Compound & Symmetry & Case & Functional & Remark & top zone-centre optical mode [cm^-1] & measured \\
\hline
wurtzite aluminum nitride & P6$_3$mc & -0.8% biaxial strain parallel to (0001) & DFT-LDA & without LO-TO splitting & 739 & AlN (F-43m): highest zone-centre phonon 646 cm⁻¹ (film, infrared spectroscopic ellipsometry) \\
spinel CdCr2S4 & Fd-3m & - & GGA-PBEsol & without LO-TO splitting & 382 & highest zone-centre phonon 396 cm⁻¹ (cubic spinel, single crystal, Raman scattering) \\
AlNb$_2$N$_3$ & C2/m & - & PET-MAD-S 1.6 (machine-learned potential) & without LO-TO splitting & 701 & - \\
Ti$_2$AuScO$_6$ & I-42m & - & MACE-MPA-0 (machine-learned potential) & without LO-TO splitting & 758 & - \\
B2 IrAl & Pm-3m & -1% uniaxial strain along [111] & MACE-MPA-0 (machine-learned potential) & without LO-TO splitting & 275 & - \\
V$_2$SeS & P-6m2 & - & GGA-PBEsol & without LO-TO splitting & 355 & - \\
potassium niobate & Pm-3m & +2.4% uniaxial deformation along [111], cell otherwise fixed & PET-MAD-S 1.6 (machine-learned potential) & without LO-TO splitting & 443 & unstrained KNbO3 (cubic, Pm-3m): highest zone-centre phonon 815 cm⁻¹ (1180 K, LO3 mode, IR reflectance) \\
Sc3Zr2N3O4 & Immm & - & SevenNet-l3i5 (machine-learned potential) & without LO-TO splitting & 846 & - \\
WLaSrTlO$_6$ & F-43m & - & PET-OMat-S (machine-learned potential) & without LO-TO splitting & 824 & - \\
TiSiC2 & R3m & - & GGA-PBE & without LO-TO splitting & 739 & - \\
NaLaZr2O6 & P4/mmm & - & SevenNet-0 (machine-learned potential) & without LO-TO splitting & 751 & - \\
tetragonal SrC2 & I4/mmm & - & GGA-PBE & without LO-TO splitting & 1857 & highest zone-centre phonon 1850 cm⁻¹ (powder) \\